Task: estimate the MACE-MPA-0 (machine-learned potential) result for the (100) surface of tetragonal PtCeSi (space group I4<sub>1</sub>md) (8.1 Å thick film).
Answer: surface formation energy 1.24 J/m^2

Q: What does r2SCAN give for the point defect Cl<sub>I</sub> (next to 1 Ge) in rhombohedral HgK<sub>2</sub>GeI<sub>6</sub> (space group R3) (site fraction 1/24)?
A: The substitutional energy is -0.71 eV.

Q: What does PBEsol give for a (10-10) film of Sc6Zr2Ag (about 15 Å thick (on the ordered crystal's own axes), with Y for the outermost Sc)?
A: The mean nearest-neighbor separation is 2.934 Å, the thickness d from the bottommost to the topmost atom is 13.17 Å and the distance from a substituent to the closest unsubstituted atom of the slab is 3.133 Å.

Task: estimate the MACE-MPA-0 (machine-learned potential) result for orthorhombic SnO<sub>2</sub> (space group Pnma).
Answer: cell volume per atom 14.2 Å³ per atom
Measurements on SnO2 (P42/mnm) find a volume of 11.92 Å³/atom (diffraction).

Q: What does PBEsol give for the (100) surface of tetragonal AgAu<sub>3</sub> (space group I4/mmm) (4.1 Å thick film)?
A: The surface formation energy is 1.22 J/m^2.

Task: estimate the MACE-MPA-0 (machine-learned potential) result for cubic AlYLaMg (space group F-43m).
Answer: ΔE<sub>f</sub> -0.28 eV atom⁻¹

Task: estimate the PBEsol result for NaCa3Ta4N8 (space group R-3m).
Answer: ΔE<sub>f</sub> -1.32 eV atom⁻¹

Task: estimate the LDA result for the (001) surface of monoclinic CuAg<sub>4</sub> (space group C2/c) (4.6 Å thick film) (remark: doubtful).
Answer: DOS within ~0.2 eV of E<sub>F</sub> 0.264 states/eV per atom

Task: estimate the HISS+SOC result for the (010) surface of monoclinic AlGa<sub>2</sub>As<sub>3</sub> (space group Cc) (3.5 Å thick film).
Answer: CBM depth below vacuum 3.04 eV

Q: What does PBEsol give for orthorhombic AlGa<sub>2</sub>Ta<sub>8</sub>GeC<sub>4</sub> (space group Imm2)?
A: The theoretical band gap is 0.00 eV.

Task: estimate the HSE06 result for rhombohedral InZn<sub>2</sub>Sr (space group R3m).
Answer: theoretical band gap 0.00 eV

Q: What does LDA give for orthorhombic Au<sub>2</sub>Ca<sub>2</sub>Ba (space group Cmc2<sub>1</sub>) (remark: doubtful)?
A: The DOS within ~0.2 eV of E<sub>F</sub> is 0.692 states/eV per atom.

Q: What does HSE06 give for the (001) surface of monoclinic La<sub>2</sub>Se<sub>3</sub> (space group P2<sub>1</sub>/m) (8.4 Å thick film)?
A: The theoretical E<sub>g</sub>^dir is 1.790 eV.
In the lab, bulk La2Se3 (I-43d) shows a band gap of 2.3 eV.

Q: What does PBEsol give for monoclinic ordered Sn<sub>0.5</sub>Ge<sub>0.5</sub>HfBr<sub>6</sub> (space group C2/m) (remark: doubtful: it includes the strain energy of another functional's geometry)?
A: The alloy formation enthalpy from the C2/m parent compounds SnHfBr<sub>6</sub> and GeHfBr<sub>6</sub> is 0.678 meV per atom.

Q: What does PBEsol give for Ra2ScSbO6 (space group Fm-3m)?
A: The average ε<sub>∞</sub> is 4.735, the long-wavelength index of refraction (isotropic average) is 2.176 and the signed birefringence (n<sub>ε</sub> − n<sub>ω</sub>) is 0.000.

Q: What does r2SCAN give for the (010) surface of orthorhombic PtTiSi<sub>2</sub> (space group Pmn2<sub>1</sub>) (11.1 Å thick film)?
A: The theoretical band gap is 0.00 eV.